Computed values

compound	symmetry	case	functional	result	measured
CsMn4SbS3	Cmcm	-	HSE06	net magnetic moment 0.00 μB/atom	-
magnesium metasilicate ilmenite	-	-	r²SCAN	formation energy -2.96 eV/atom	formation enthalpy = -1486.6 kJ/mol, or -3.0815 eV/atom (ilmenite, 298.15 K)
Cu5InO4	P2/c	-	r²SCAN	density 6.44 g/cm³; energy above competing phases 83 meV/atom; cohesive energy 4.09 eV/atom	-
Sr2VO4F	P-1	-	r²SCAN	formation energy -3.31 eV/atom	-
LiFeN	Pmn2₁, orthorhombic	-	LDA	density 4.76 g/cm³; energy above competing phases -68 meV/atom; states at Fermi level 0.32 per eV per atom	-
Ba₂TiSiP₄	I4̄2d, tetragonal	-	r²SCAN	net magnetic moment 0.00 μB/atom	-
BiCrGeO₅	P2₁/c, monoclinic	-	r²SCAN+U+rVV10	formation energy -1.92 eV/atom	-
RuCuZn2	Fm-3m	(331) surface	r²SCAN	surface energy 1.81 J/m2	-
LiMgAlIrO₆	C2, monoclinic	-	r²SCAN	largest atomic moment 1.13 μB; magnetisation 0.00 T; lead of parallel spins over the best other order -76 meV per magnetic atom	-
LaYH₄	P4/nmm, tetragonal	-	r²SCAN	density 4.80 g/cm³; energy above competing phases 15 meV/atom; cohesive energy 3.65 eV/atom; states at Fermi level 0.26 per eV per atom	-
iron(II) oxide (FeO)	C2/c, monoclinic	-	r²SCAN+U	volume 10.5 Å³/atom	FeO (R-3m): volume = 10.04 Å³/atom (12 K, diffraction)
boron subarsenide (B₆As)	Cmcm, orthorhombic	-	diffusion Monte Carlo on cohesion (with LDA's fixed nodes)	cohesive energy by diffusion Monte Carlo 5.78 eV per atom	-
Mn3CoSb5	P63mc	-	r²SCAN+rVV10	formation energy -0.11 eV/atom	-
NiSO₃·5H₂O	P1, triclinic	-	r²SCAN+rVV10	volume 7.9 Å³/atom	-
MnCoB	Pnma, orthorhombic	-	GGA-PBEsol	formation energy -0.36 eV/atom	-
Cr₂RuS₅	P1̄, triclinic	-	r²SCAN+rVV10	formation energy -0.88 eV/atom	-
Pd₂InSb₃	C222₁, orthorhombic	no spin	r²SCAN+rVV10	volume 22.2 Å³/atom	-
Th₄Ir₇Cu (112̄0) surface	R3̄m, rhombohedral	-	r²SCAN	work function 3.89 eV	-
MgTiTa2N4	Pmma	(011) surface	r²SCAN	work function 3.62 eV	-
Mo₂Re₂H₃	Pbam, orthorhombic	-	GGA-PBEsol	volume 9.3 Å³/atom	-
ZnSn₃Sb₂ (0 1 0) surface	Pmma, orthorhombic	-	r²SCAN+rVV10	surface energy 0.61 J/m2	-
Sr₃ScInSb₄	P2/m, monoclinic	-	r²SCAN	calculated band gap 0.58 eV	-
BiSbSe₄	R3̄m, rhombohedral	-	r²SCAN+rVV10	net magnetic moment 0.00 μB/atom	-
CuMoO₃	P1̄, triclinic	-	r²SCAN	formation energy -1.61 eV/atom	-